TlCsCl$_{3}$ [Fm$\bar{3}$m], -2% biaxial strain in the (001) plane by SevenNet-l3i5 (machine-learned potential) -> volume 35.4 Å³ per atom
SnNbSe$_{4}$ [P$\bar{3}$m1] by PBE+D3(BJ) -> volume 23.1 Å³ per atom
AlCuAg$_{2}$ [P3m1], at 5 GPa by DFT-LDA -> volume 14.2 Å³ per atom
GaScO$_{3}$ [Cm] by r²SCAN -> volume 11.2 Å³ per atom
ScSrC$_{4}$ [C2/m] by GGA-PBEsol -> volume 13.9 Å³ per atom
NiCoMn$_{2}$Ge$_{2}$ [P$\bar{6}$m2] by GGA-PBEsol -> volume 11.9 Å³ per atom
Hg$_{2}$NBr [R3m] by PBE+D3(BJ) -> volume 24.1 Å³ per atom
TaO2 [Fm-3m], at 6 GPa by GGA-PBE -> volume 10.2 Å³ per atom [measured: TaO2 (I41/a) at ambient pressure: volume 11.31 Å³/atom (diffraction)]
Ge3Hf3N8 [P-6], -3% biaxial strain in the (0001) plane by r²SCAN -> volume 14.0 Å³ per atom
ZB GaAs, -1% uniaxial strain along [001] by MACE-MPA-0 (machine-learned potential) -> volume 23.6 Å³ per atom [measured: unstrained GaAs (F-43m): volume 22.59 Å³/atom (diffraction)]
AlYO$_{3}$ [Cc] by BLYP -> volume 15.6 Å³ per atom [measured: AlYO3 (P63/mmc): volume 12.34 Å³/atom (diffraction)]
Ba2TiZrO6 [P4/mmm] by rigid-ion Morse (force field) -> volume 13.9 Å³ per atom
SnTi$_{2}$PbO$_{6}$ [P4/mmm], at 9 GPa by GGA-PBEsol -> volume 11.4 Å³ per atom
B2 AgMg by PW91 -> volume 18.4 Å³ per atom [measured: volume 17.64 Å³/atom (diffraction)]
delta-HAlO$_{2}$ [Pmn2$_{1}$] by r²SCAN -> volume 7.1 Å³ per atom [measured: volume 7.05 Å³/atom (diffraction)]
ordered In$_{0.5}$GaAl$_{0.5}$O$_{3}$ [Cm], +0.8% biaxial strain in the (001) plane by GGA-PBE -> volume 11.7 Å³ per atom
HfNbTi2O8 [Pmmm], -3.6% biaxial strain in the (001) plane by r²SCAN -> volume 10.7 Å³ per atom
ordered ZnS$_{0.75}$Se$_{0.25}$ [Pm], +1.5% uniaxial strain along [001] by Stillinger-Weber (force field) -> volume 20.8 Å³ per atom
TaAlBa$_{2}$O$_{6}$ [P4/mmm] by SevenNet-l3i5+D3(BJ) (machine-learned potential) -> volume 13.0 Å³ per atom
SiGe [P-6m2] by GFN1-xTB (tight binding) -> volume 23.2 Å³ per atom
MnEuSe$_{2}$ [Pnma] by PBE+U -> volume 29.2 Å³ per atom
IrPtSi [F$\bar{4}$3m] by GGA-PBEsol -> volume 16.7 Å³ per atom
epsilon-TaN [P$\bar{6}$2m], -2% biaxial strain in the (0001) plane by DFT-LDA -> volume 10.6 Å³ per atom [measured: unstrained TaN (P-62m): volume 11.34 Å³/atom (diffraction)]
ordered CdSe$_{0.375}$Te$_{0.625}$ [Pm], Pm order with 33% unlike pairs by bond-order (force field) -> volume 31.5 Å³ per atom